Computed values

At the GGA-PBEsol level, barium iron tantalate [P4/mmm] (at a pressure of 12 GPa) shows a lattice parameter along the a axis of 3.920 angstrom, a c lattice constant of 7.892 angstrom, a density of 8.315 g/cc and a mean nearest-neighbour (NN) spacing of 2.095 angstrom.

According to GGA-PBE, GeHf2O6 [C2] has a lattice parameter along the a axis of 9.888 angstrom, a unit-cell edge length b of 6.027 angstrom, a c lattice constant of 6.397 angstrom, a density of 4.582 g/cc, a mean nearest-neighbour (NN) spacing of 1.840 angstrom and an angle between the a and c axes of the conventional cell of 92.12 °.

At the GGA-PBEsol level, Pt3In2 [P63/mmc] shows a lattice parameter along the a axis of 5.583 angstrom, a c lattice constant of 13.73 angstrom, a density of 14.61 g/cc, a mean nearest-neighbour (NN) spacing of 2.743 angstrom, a shortest In–neighbor distance in the first coordination shell of 2.730 angstrom and a longest In–neighbour distance in the first coordination sphere of 2.884 angstrom. In experiments on Pt3In2 (P63/mmc), a = 5.576, c = 13.692 Å (hexagonal Pt3Tl2 type, 300 K, x-ray powder diffraction).

According to GGA-PBE, InGaO3 [R32] (-2.25% biaxial strain in the (0001) plane) has a lattice parameter along the a axis of 5.224 angstrom, a c lattice constant of 14.41 angstrom, a density of 6.801 g/cc, a mean nearest-neighbour (NN) spacing of 2.038 angstrom, a shortest O–neighbor distance in the first coordination shell of 1.984 angstrom and a longest O–neighbour distance in the first coordination sphere of 2.093 angstrom.

At the GGA-PBE level, Sr3Ru2SnO9 [Cmmm] (+0.75% biaxial strain in the (001) plane) shows a lattice parameter along the a axis of 5.733 angstrom, a unit-cell edge length b of 17.17 angstrom, a c lattice constant of 4.003 angstrom, a density of 6.132 g/cc, a mean nearest-neighbour (NN) spacing of 2.165 angstrom and a shortest Sn–neighbor distance in the first coordination shell of 2.002 angstrom.

At the GGA-PBEsol level, Nb2CN [P3m1] (+1.5% biaxial strain in the (0001) plane) shows a lattice parameter along the a axis of 3.315 angstrom, a c lattice constant of 5.640 angstrom, a density of 6.553 g/cc, a mean nearest-neighbour (NN) spacing of 2.019 angstrom, a shortest Nb–neighbor distance in the first coordination shell of 2.017 angstrom and a longest Nb–neighbour distance in the first coordination sphere of 2.078 angstrom.

At the GGA-PBE level, WTi4C5 [R-3m] (+2% biaxial strain in the (10-10) plane) shows a lattice parameter along the a axis of 3.057 angstrom, a c lattice constant of 38.47 angstrom, a density of 6.864 g/cc, a mean nearest-neighbour (NN) spacing of 2.164 angstrom, a shortest W–neighbor distance in the first coordination shell of 2.176 angstrom and a longest W–neighbour distance in the first coordination sphere of 2.198 angstrom.

According to GGA-PBE, Ta3NbRu4 [I4/mmm] (uniaxially strained by +1.2% along [001]) has a lattice parameter along the a axis of 4.315 angstrom, a c lattice constant of 13.85 angstrom, a density of 13.40 g/cc, a mean nearest-neighbour (NN) spacing of 2.731 angstrom, a shortest Ru–neighbor distance in the first coordination shell of 2.696 angstrom and a longest Ru–neighbour distance in the first coordination sphere of 3.240 angstrom.

At the GGA-PBE level, ZrWAg2S4 [P3m1] (at a pressure of 1 GPa) shows a lattice parameter along the a axis of 3.351 angstrom, a c lattice constant of 15.61 angstrom, a density of 6.769 g/cc and a mean nearest-neighbour (NN) spacing of 2.487 angstrom.

At the r2SCAN meta-GGA level, TiTaWCo9 [P3m1] (uniaxially strained by -1.2% along [0001]) shows a lattice parameter along the a axis of 5.058 angstrom, a c lattice constant of 6.105 angstrom, a density of 11.58 g/cc, a mean nearest-neighbour (NN) spacing of 2.489 angstrom, a shortest Co–neighbor distance in the first coordination shell of 2.482 angstrom and a longest Co–neighbour distance in the first coordination sphere of 2.550 angstrom.

At the GGA-PBEsol level, GeSiO4 [P21/c] (uniaxially strained by +0.5% along [010]) shows a lattice parameter along the a axis of 5.111 angstrom, a unit-cell edge length b of 4.344 angstrom, a c lattice constant of 5.110 angstrom, a density of 5.277 g/cc, a mean nearest-neighbour (NN) spacing of 1.787 angstrom and a shortest Ge–neighbor distance in the first coordination shell of 1.863 angstrom.

According to GGA-PBEsol, MgZnO2 [R-3m] (-3% biaxial strain in the (0001) plane) has a lattice parameter along the a axis of 2.917 angstrom, a c lattice constant of 14.90 angstrom, a density of 5.523 g/cc, a mean nearest-neighbour (NN) spacing of 2.080 angstrom, a shortest Zn–neighbor distance in the first coordination shell of 2.117 angstrom and a longest Zn–neighbour distance in the first coordination sphere of 2.117 angstrom.

According to GGA-PBEsol, SnSi3C4 [P-43m] (-0.5% biaxial strain in the (111) plane) has a lattice parameter along the a axis of 4.510 angstrom, a density of 4.543 g/cc, a mean nearest-neighbour (NN) spacing of 1.931 angstrom, a shortest Si–neighbor distance in the first coordination shell of 1.907 angstrom, a longest Si–neighbour distance in the first coordination sphere of 1.914 angstrom and an out-of-plane strain normal to (111) of 0.157 %.

According to GGA-PBEsol, Cd2InAl3O8 [Cm] has a lattice parameter along the a axis of 18.00 angstrom, a unit-cell edge length b of 3.201 angstrom, a c lattice constant of 5.587 angstrom, a density of 5.695 g/cc, a mean nearest-neighbour (NN) spacing of 1.948 angstrom and an angle between the a and c axes of the conventional cell of 96.47 °.

At the GGA-PBE level, Li2TaNbO6 [R3] ((0001) biaxial strain, ε = +3%) shows a lattice parameter along the a axis of 5.345 angstrom, a c lattice constant of 13.75 angstrom, a density of 5.620 g/cc, a mean nearest-neighbour (NN) spacing of 1.968 angstrom, a shortest Nb–neighbor distance in the first coordination shell of 1.906 angstrom and a longest Nb–neighbour distance in the first coordination sphere of 2.135 angstrom.

At the GGA-PBEsol level, Mg2TiSiO6 [R3] (uniaxially strained by -1.2% along [11-20]) shows a lattice parameter along the a axis of 4.958 angstrom, a c lattice constant of 13.13 angstrom, a density of 3.963 g/cc, a mean nearest-neighbour (NN) spacing of 1.850 angstrom, a shortest Si–neighbor distance in the first coordination shell of 1.745 angstrom and a longest Si–neighbour distance in the first coordination sphere of 1.894 angstrom.

At the GGA-PBE level, Y2Sc2Al3N7 [R-3m] ((0001) biaxial strain, ε = +1.2%) shows a lattice parameter along the a axis of 3.201 angstrom, a c lattice constant of 53.63 angstrom, a density of 4.676 g/cc, a mean nearest-neighbour (NN) spacing of 2.219 angstrom, a shortest Sc–neighbor distance in the first coordination shell of 2.257 angstrom and a longest Sc–neighbour distance in the first coordination sphere of 2.265 angstrom.

At the GGA-PBEsol level, Cd2HgZnS4 [P3m1] (P3m1 ordering, 20% unlike pairs) shows a lattice parameter along the a axis of 4.044 angstrom, a c lattice constant of 13.29 angstrom, a density of 5.460 g/cc and a mean nearest-neighbour (NN) spacing of 2.450 angstrom.

At the GGA-PBEsol level, Ti2TaMo3 [Cmmm] ((001) biaxial strain, ε = -2%) shows a lattice parameter along the a axis of 3.112 angstrom, a unit-cell edge length b of 4.500 angstrom, a c lattice constant of 13.27 angstrom, a density of 10.09 g/cc, a mean nearest-neighbour (NN) spacing of 2.685 angstrom and a shortest Mo–neighbor distance in the first coordination shell of 2.668 angstrom.

According to GGA-PBEsol, CrMnO4 [Cmmm] (-0.75% uniaxial strain along [100]) has a lattice parameter along the a axis of 6.161 angstrom, a unit-cell edge length b of 6.212 angstrom, a c lattice constant of 2.861 angstrom, a density of 5.185 g/cc, a mean nearest-neighbour (NN) spacing of 1.873 angstrom and a shortest O–neighbor distance in the first coordination shell of 1.871 angstrom.

According to GGA-PBE, LiZnP [F-43m] has a lattice parameter along the a axis of 5.749 angstrom, a density of 3.610 g/cc and a mean nearest-neighbour (NN) spacing of 2.490 angstrom. Experimentally, it has a = 5.78 Å (antifluorite type).

At the PBE+D3(BJ) level, Sn3S5Se [P3m1] shows a lattice parameter along the a axis of 3.696 angstrom, a c lattice constant of 17.50 angstrom, a density of 4.773 g/cc, a mean nearest-neighbour (NN) spacing of 2.602 angstrom, a shortest Sn–neighbor distance in the first coordination shell of 2.589 angstrom and a longest Sn–neighbour distance in the first coordination sphere of 2.687 angstrom.

At the r²SCAN+D3(BJ) level, WHf2MoS5Se3 [Pm] shows a lattice parameter along the a axis of 5.933 angstrom, a unit-cell edge length b of 3.363 angstrom, a c lattice constant of 12.58 angstrom, a density of 6.841 g/cc, a mean nearest-neighbour (NN) spacing of 2.482 angstrom and an angle between the a and c axes of the conventional cell of 90.97 °.

At the GGA-PBE level, Ga3AlO6 [R3] shows a lattice parameter along the a axis of 5.001 angstrom, a c lattice constant of 13.51 angstrom, a density of 5.656 g/cc and a mean nearest-neighbour (NN) spacing of 1.927 angstrom.

At the GGA-PBE level, MgHgSeTe [Pmm2] shows a lattice parameter along the a axis of 4.520 angstrom, a unit-cell edge length b of 4.526 angstrom, a c lattice constant of 6.269 angstrom, a density of 5.586 g/cc and a mean nearest-neighbour (NN) spacing of 2.700 angstrom.

At the PBE+U level, MgEuCoAl3 [Pmma] shows a lattice parameter along the a axis of 7.593 angstrom, a unit-cell edge length b of 4.185 angstrom and a c lattice constant of 7.295 angstrom.

At the r2SCAN meta-GGA level, AlIn3N4 [Cm] ((010) biaxial strain, ε = -0.75%) shows a lattice parameter along the a axis of 12.51 angstrom, a unit-cell edge length b of 3.446 angstrom, a c lattice constant of 5.911 angstrom, a density of 6.301 g/cc, a mean nearest-neighbour (NN) spacing of 2.015 angstrom and a shortest N–neighbor distance in the first coordination shell of 1.900 angstrom.

At the GGA-PBE level, Mg3CdZn4O8 [Pm] ((001) biaxial strain, ε = +3%) shows a lattice parameter along the a axis of 5.946 angstrom, a unit-cell edge length b of 3.434 angstrom, a c lattice constant of 10.29 angstrom, a density of 4.540 g/cc, a mean nearest-neighbour (NN) spacing of 2.020 angstrom and a shortest Mg–neighbor distance in the first coordination shell of 1.950 angstrom.

According to GGA-PBEsol, an atomically thin sheet of CrPSe4 has a lattice parameter along the a axis of 7.470 angstrom, a unit-cell edge length b of 11.47 angstrom, a mean nearest-neighbour (NN) spacing of 2.266 angstrom, a height difference Δz between the highest and lowest atoms of 3.808 angstrom, a shortest Se–neighbor distance in the first coordination shell of 2.195 angstrom and a longest Se–neighbour distance in the first coordination sphere of 2.531 angstrom.

According to GGA-PBE, Sr2TiSnO6 [I4/m] has a lattice parameter along the a axis of 5.650 angstrom, a c lattice constant of 8.105 angstrom, a density of 5.620 g/cc, a mean nearest-neighbour (NN) spacing of 2.117 angstrom, a shortest Sn–neighbor distance in the first coordination shell of 2.070 angstrom and a longest Sn–neighbour distance in the first coordination sphere of 2.073 angstrom.

At the GGA-PBE level, Ga3AlN4 [Cm] ((010) biaxial strain, ε = -3%) shows a lattice parameter along the a axis of 11.41 angstrom, a unit-cell edge length b of 3.263 angstrom, a c lattice constant of 5.366 angstrom, a density of 5.500 g/cc, a mean nearest-neighbour (NN) spacing of 1.909 angstrom and a shortest Al–neighbor distance in the first coordination shell of 1.880 angstrom.

According to GGA-PBE, Tm3Fe7C2 [P63/mmc] has a lattice parameter along the a axis of 5.102 angstrom and a c lattice constant of 13.86 angstrom.